Computed values

1. Pb3SSnTe3 (R3m), under uniaxial strain of +1% in the [0001] direction: PBEsol volume 30.8 Å³/atom
2. NbO10P2Sb (P4mm), -1.6% isotropic strain within the (001) plane: r²SCAN volume 11.4 Å³/atom
3. As3PdZr2 (P-4m2): PBEsol volume 18.3 Å³/atom
4. stannite-type Ag2GeS4Zn: SG4 volume 20.8 Å³/atom
5. palladium(IV) oxide (P-3m1): vdW-DF3-opt1 volume 11.2 Å³/atom
6. silicon(IV) sulfide (P42/nmc): r2SCAN+rVV10 volume 20.8 Å³/atom; vs expt.: SiS2 (I-42d): volume = 21.34 Å³/atom (diffraction)
7. gallium orthotantalate (Cmmm), under uniaxial strain of +3% in the [010] direction: PBEsol volume 11.1 Å³/atom
8. CdCu2SSiTe3 (Cm): SevenNet-0 (machine-learned potential) volume 26.2 Å³/atom
9. ScI3 (R-3), +3% biaxial strain in the (0001) plane: rVV10 volume 39.6 Å³/atom
10. Co2GaGe2 (P-3m1): PET-OMat-S (machine-learned potential) volume 13.9 Å³/atom
11. TaV2Ru3Co3Pt3 (P-1): HSEsol volume 12.8 Å³/atom
12. Ta2MoCB2 (Pm): r2SCAN+D3(BJ) volume 11.5 Å³/atom
13. AlIn4P3Sb2 (Imm2), at 2 gigapascals: HSE06 volume 27.2 Å³/atom
14. CFO3RbSr (P-6m2), +2% isotropic strain within the (10-10) plane: PET-OMAD-S (machine-learned potential) volume 16.8 Å³/atom; vs expt.: unstrained CFO3RbSr (P-6m2): volume = 16.65 Å³/atom (293 K, diffraction)
15. PdCu3 (I4/mmm): r²SCAN volume 12.4 Å³/atom; vs expt.: PdCu3 (P4/mmm): volume = 12.50 Å³/atom (diffraction)
16. IrO2 (P42/mnm), +2% uniaxial strain along [100]: PET-OMAD-S (machine-learned potential) volume 10.5 Å³/atom; vs expt.: unstrained IrO2 (P42/mnm): volume = 10.68 Å³/atom (diffraction)
17. MoS3SnTe (P3m1), at 4 gigapascals: HSE06+D3(BJ) volume 19.1 Å³/atom
18. ordered Sn0.25Si0.25Ge0.5 (P3m1): PBEsol volume 24.8 Å³/atom
19. MoSi2-type HfPd2: PBEsol volume 16.5 Å³/atom
20. Ag4La3LuO4 (I4mm): r²SCAN volume 20.3 Å³/atom
21. Cd2Ir (Fm-3m): r2SCAN+rVV10 volume 20.7 Å³/atom
22. Pt2ScZn (I4/mmm), under uniaxial strain of -2.25% in the [100] direction: PBEsol volume 15.3 Å³/atom
23. LiNi2Si (Fm-3m): r2SCAN-L volume 10.5 Å³/atom
24. Pt2Mo-type MoNi2: HSE06 volume 11.9 Å³/atom
25. CoSiV (P-62m): AM05 volume 11.6 Å³/atom; vs expt.: CoSiV (Pnma): volume = 12.23 Å³/atom (293 K, diffraction)
26. TaMo2SiC4 (P3m1): optB86b-vdW volume 12.3 Å³/atom
27. indium metal (Im-3m): HSE12s volume 27.0 Å³/atom; vs expt.: In (I4/mmm): volume = 26.02 Å³/atom (diffraction)
28. InGa3O6 (R-3): PET-MAD-S 1.6 (machine-learned potential) volume 11.0 Å³/atom
29. AlRhRu2 (P2/m): PBEsol volume 13.5 Å³/atom
30. Na2O6SnTe (R3): SevenNet-l3i5 (machine-learned potential) volume 13.8 Å³/atom; vs expt.: Na2O6SnTe (P21/c): volume = 11.35 Å³/atom (diffraction)
31. cadmium(II) telluride (C2): PET-OMat-S (machine-learned potential) volume 32.3 Å³/atom; vs expt.: CdTe (F-43m): volume = 34.01 Å³/atom (diffraction)
32. GeIrPd (P63mc): PET-OMat-S (machine-learned potential) volume 15.5 Å³/atom